Q: What does BEEF-vdW give for CsRbSe [F-43m]?
A: The E_form is -1.10 eV/atom.

Q: What does PET-OMat-S (machine-learned potential) give for Cd2Mg2S3Te [No. 160]?
A: The E_form is -0.87 eV/atom.

Q: What does HSE06 give for magnetite (Fe3O4) [Fd-3m]?
A: The calculated band gap E_g is 0.00 eV.

Task: estimate the r2SCAN+D3(BJ) result for Ga3InS2Te2 [No. 156].
Answer: lowest optical phonon frequency at Γ (imaginary shown as negative) 19.82 cm-1

Task: estimate the LMBJ result for HfSn3O8 [Pmmm].
Answer: calculated band gap E_g 3.67 eV

Task: estimate the LDA result for Ba3Be3As2PH3 [R3].
Answer: cell volume per atom 17.1 Å3/atom

Q: What does PBEsol give for barium strontium nickel silicide (BaSrNi2Si2) [No. 74]?
A: The compression modulus is 27 GPa.

Q: What does rVV10 give for FGaSe [No. 160] (6 GPa)?
A: The lowest optical phonon frequency at Γ (imaginary shown as negative) is 126.4 cm-1.

Task: estimate the r2SCAN result for intermetallic ZrPd2Ag [No. 139].
Answer: E_form -0.58 eV/atom

Task: estimate the r2SCAN result for barium gold silicide (BaAuSi3) [No. 107].
Answer: ab-plane electron-phonon resistivity at 300 K 13.79 μΩ·cm, phonon-limited resistivity along the c axis at 300 K 73.33 μΩ·cm, electron-phonon coupling constant λ 0.410 and mean free path l_e of conduction electrons at 300 K 10.44 nm

Q: What does GFN1-xTB (tight binding) give for AlB4N5 [No. 160]?
A: The calculated band gap E_g is 1.05 eV.

Task: estimate the MACE-MPA-0 (machine-learned potential) result for BaRu2S4O2 [C2] (remark: doubtful: it relaxed to a cell whose proportions differ from the given one's by over 8%).
Answer: lowest optical phonon frequency at Γ (imaginary shown as negative) 34.11 cm-1

Q: What does r2SCAN give for scandium hafnium zirconium nitride (ScHfZr2N) [No. 123]?
A: The cell volume per atom is 18.8 Å3/atom.

Task: estimate the PBEsol result for SrCa3As2 [Immm].
Answer: cell volume per atom 27.6 Å3/atom

Task: estimate the r2SCAN result for YNbO4 [I41/amd].
Answer: calculated band gap E_g 4.61 eV
Experiment gives YNbO4 (monoclinic fergusonite, C2/c) a band gap of 4.55 eV (powder, UV-vis diffuse reflectance).

Task: estimate the r2SCAN result for TiMoN [P4/nmm].
Answer: N(E) within ~0.4 eV of E_F 0.524 states/eV per atom